DFT results

Calculations on HfMo3C2N2 in R-3m with PET-OMat-S (machine-learned potential) yield a V/N of 11 Å³ per atom.

Calculations on ZrRuCoGe in F-43m with PET-OMat-S (machine-learned potential) yield a V/N of 15 Å³ per atom.

Calculations on Hf3TaSiGe in Aem2 with PET-OMat-S (machine-learned potential) yield a V/N of 18 Å³ per atom.

With r2SCAN+D3(BJ), we obtain for 3R-WS2 (+0.5% axial strain in the [1-100] direction) a V/N of 18 Å³ per atom. Experiment gives unstrained WS2 (R3m) a volume of 17.74 Å³/atom (diffraction).

Calculations on S in P2_1/c (at 4 GPa) with rev-vdW-DF2 yield a V/N of 20 Å³ per atom. Measurements on S (P21/c) at ambient pressure find a volume of 26.50 Å³/atom (diffraction).

With HSE06+D3, we obtain for C2H4N2O2 in P2_1/c a V/N of 9 Å³ per atom. As measured, it has a volume of 8.97 Å³/atom (100 K, diffraction).

With DFT (PBEsol), we obtain for Ga2Al2PSb3 in P1 a V/N of 26 Å³ per atom.

With PET-OMat-S (machine-learned potential), we obtain for Fe4Pt3Pd in C2/m a V/N of 13 Å³ per atom.

With PET-MAD-S 1.6 (machine-learned potential), we obtain for Cs3RbBr4 in Im-3m a V/N of 39 Å³ per atom.

Calculations on EuCu4P3 in P4/mmm with optPBE-vdW yield a V/N of 16 Å³ per atom. Experimentally, EuCu4P3 (P4/mmm) has a volume of 15.31 Å³/atom (293 K, diffraction).

Calculations on CeRu2As2 in I4/mmm with PET-OMat-S (machine-learned potential) yield a V/N of 18 Å³ per atom.

With rev-vdW-DF2, we obtain for 1T-NbS2 (-1.5% axial strain in the [0001] direction) a V/N of 19 Å³ per atom.

With HSE06+D3(BJ), we obtain for Zn2Sc2S2Se3 in P-3m1 a V/N of 22 Å³ per atom.

Calculations on V5C4N in R-3m with r2SCAN meta-GGA yield a V/N of 9 Å³ per atom.

Calculations on C8H6F3NO in P-1 (at 3 GPa) with rVV10 yield a V/N of 8 Å³ per atom. Experiment gives C8H6F3NO (P-1) at ambient pressure a volume of 10.30 Å³/atom (150 K, diffraction).

With DFT (PBEsol), we obtain for Ag3SO3F3 in R3 (remark: doubtful: it relaxed to a cell whose proportions differ from the given one's by over 8%) a V/N of 16 Å³ per atom.

Calculations on YPt2Ge2 in P4/nmm (at 6 GPa) with DFT (PBEsol) yield a V/N of 17 Å³ per atom.

With r2SCAN meta-GGA, we obtain for Nb3GaC2 in P63/mmc a V/N of 13 Å³ per atom.

With r2SCAN meta-GGA, we obtain for CsUAuTe3 in Cmcm (+1.2% biaxial strain in the (010) plane) a V/N of 37 Å³ per atom.

With r2SCAN meta-GGA, we obtain for Ag2CdSiSe4 in Pmn21 a V/N of 26 Å³ per atom.

Calculations on TiMoGe in Pnma (+1% axial strain in the [010] direction) with r2SCAN meta-GGA yield a V/N of 16 Å³ per atom.

Calculations on PdTe in Fm-3m with MS2 yield a V/N of 21 Å³ per atom. As measured, PdTe (P63/mmc) has a volume of 21.17 Å³/atom (diffraction).

With r2SCAN+D3(BJ), we obtain for Ba2Ag2ZnO2Te2 in I4/mmm a V/N of 22 Å³ per atom.

With r2SCAN meta-GGA, we obtain for Cu2CdSnS4 in P1 a V/N of 21 Å³ per atom.